PBEsol predicts that PdFe (Pm-3m) (remark: not the ground state) has a density of electronic states g(E) within roughly 0.2 eV on either side of the Fermi level of 1.444 states/eV per atom, a spin polarization around the Fermi energy of -86.26 % and a largest local magnetic moment (spin contribution) of 3.033 μB. When PdFe (CuAu type, P4/mmm) is measured, the ordered moment is 2.9 μB (for Fe, ordered state). LAK predicts that AlZr3Ta2 (R32) has a density of electronic states g(E) within roughly 0.2 eV on either side of the Fermi level of 0.952 states/eV per atom. r2SCAN predicts that hcp Pd has a density of electronic states g(E) within roughly 0.2 eV on either side of the Fermi level of 2.200 states/eV per atom, a Fermi velocity averaged over the Fermi surface of 2.585 10⁵ m/s, a shear modulus (VRH average) of 30.27 GPa, an aggregate Young's modulus Y (VRH) of 86.08 GPa, an elastic stiffness c11 of 236.9 GPa and an elastic stiffness c12 of 194.0 GPa. In the lab, Pd (Fm-3m) shows a shear modulus of 48 GPa (polycrystal, 298 K). In the lab, Pd (fcc, Fm-3m) shows a Young's modulus of 123 GPa. LDA gives PdZrSe4 (P2/m) (uniaxial [001] strain of +1.2%) a density of electronic states g(E) within roughly 0.2 eV on either side of the Fermi level of 0.306 states/eV per atom, an energy difference ΔE with respect to the unstrained lattice of 0.439 meV/atom and a σ_uniaxial (tensile > 0) of 0.655 GPa. LDA predicts that MnP-type PtGe (Pnma) (-1.2% biaxial strain in the (001) plane) has a density of electronic states g(E) within roughly 0.2 eV on either side of the Fermi level of 0.253 states/eV per atom. PBE gives AgAuCa2 (Fm-3m) a density of electronic states g(E) within roughly 0.2 eV on either side of the Fermi level of 0.645 states/eV per atom and a Fermi velocity averaged over the Fermi surface of 6.662 10⁵ m/s. PBEsol predicts that ordered Si0.5Ge0.3Sn0.2 (R3m) (uniaxial [0001] strain of -1.2%) has a density of electronic states g(E) within roughly 0.2 eV on either side of the Fermi level of 0.056 states/eV per atom, an energy difference ΔE with respect to the unstrained lattice of 1.584 meV/atom and a σ_uniaxial (tensile > 0) of -1.680 GPa. PBEsol predicts that TiMo7 (C2/m) (-3% uniaxial strain along [001]) has a density of electronic states g(E) within roughly 0.2 eV on either side of the Fermi level of 0.513 states/eV per atom. PBEsol predicts that TiHfGeSi3 (C2) (uniaxial [100] strain of -1%) has a density of electronic states g(E) within roughly 0.2 eV on either side of the Fermi level of 0.347 states/eV per atom, an energy difference ΔE with respect to the unstrained lattice of 1.237 meV/atom and a σ_uniaxial (tensile > 0) of -2.780 GPa. PBEsol predicts that CuCo (P63/mmc) has a density of electronic states g(E) within roughly 0.2 eV on either side of the Fermi level of 1.051 states/eV per atom, a Fermi velocity averaged over the Fermi surface of 3.088 10⁵ m/s, a spin polarization around the Fermi energy of -66.77 % and a largest local magnetic moment (spin contribution) of 1.526 μB. AM05 gives CrVB7C (Pm) (+2.25% (001) biaxial strain) a density of electronic states g(E) within roughly 0.2 eV on either side of the Fermi level of 0.140 states/eV per atom, an energy difference ΔE with respect to the unstrained lattice of 14.31 meV/atom and an average in-plane stress (tensile positive) of 13.49 GPa. PW91 predicts that NbBiBa2O6 (P4/mmm) (at p = 4 GPa) has a density of electronic states g(E) within roughly 0.2 eV on either side of the Fermi level of 0.115 states/eV per atom. LDA (VWN) predicts that MoTiTe4 (P-3m1) (on the lattice of HfTiTe4) has a density of electronic states g(E) within roughly 0.2 eV on either side of the Fermi level of 0.599 states/eV per atom. LDA gives PtCo2Fe3 (P-3m1) a density of electronic states g(E) within roughly 0.2 eV on either side of the Fermi level of 1.173 states/eV per atom, a spin polarization around the Fermi energy of -39.64 % and a largest local magnetic moment (spin contribution) of 2.502 μB. LDA predicts that Zr4CN3 (Cmmm) (uniaxial [001] strain of -1%) has a density of electronic states g(E) within roughly 0.2 eV on either side of the Fermi level of 0.267 states/eV per atom, an energy difference ΔE with respect to the unstrained lattice of 1.533 meV/atom and a σ_uniaxial (tensile > 0) of -4.220 GPa. PBE gives GeBiGaSe4 (I-4m2) (on the lattice of GeBiSbSe4) a density of electronic states g(E) within roughly 0.2 eV on either side of the Fermi level of 0.285 states/eV per atom. PBEsol gives a sheet of SnMoS4 (-1% biaxial strain in its plane) a density of electronic states g(E) within roughly 0.2 eV on either side of the Fermi level of 0.357 states/eV per atom, an energy difference ΔE with respect to the unstrained lattice of 2.028 meV/atom and a mean in-plane 2D stress (positive = tensile) of -1.075 N/m. PBE gives B1 CrN (remark: not the ground state) a density of electronic states g(E) within roughly 0.2 eV on either side of the Fermi level of 1.161 states/eV per atom, a Fermi velocity averaged over the Fermi surface of 2.148 10⁵ m/s, a spin polarization around the Fermi energy of 71.42 %, a shear modulus (VRH average) of 104.1 GPa, an aggregate Young's modulus Y (VRH) of 267.3 GPa and an elastic stiffness c11 of 380.0 GPa. Experimentally, it has a Young's modulus of 400 GPa (B1-NaCl). Experimentally, CrN (Fm-3m) has a C11 of 540 GPa (film, X-ray diffraction strain analysis of a polycrystalline coating). r2SCAN predicts that Ni3Sb (Fm-3m) (fixed Ni3Al cell) has a density of electronic states g(E) within roughly 0.2 eV on either side of the Fermi level of 0.526 states/eV per atom, a Fermi velocity averaged over the Fermi surface of 6.271 10⁵ m/s and a largest local magnetic moment (spin contribution) of 0.000 μB. PBEsol gives ZnSbPO (P4/nmm) (at 3 GPa) a density of electronic states g(E) within roughly 0.2 eV on either side of the Fermi level of 0.073 states/eV per atom. PBE predicts that TaN (P63mc) has a density of electronic states g(E) within roughly 0.2 eV on either side of the Fermi level of 0.197 states/eV per atom. PBEsol gives a free-standing 2D crystal of TiSSe a density of electronic states g(E) within roughly 0.2 eV on either side of the Fermi level of 0.269 states/eV per atom and an average in-plane Young's modulus Y2D of 64.56 N/m. r2SCAN gives PbSi2CGe2 (Imm2) (fixed SnSi2CGe2 cell) a density of electronic states g(E) within roughly 0.2 eV on either side of the Fermi level of 0.015 states/eV per atom. WC gives a free-standing 2D crystal of ordered MnSe0.75Te0.25 (uniaxial strain of +1.5% parallel to the shortest primitive vector) a density of electronic states g(E) within roughly 0.2 eV on either side of the Fermi level of 0.432 states/eV per atom, a spin polarization around the Fermi energy of 43.17 % and a largest local magnetic moment (spin contribution) of 1.594 μB.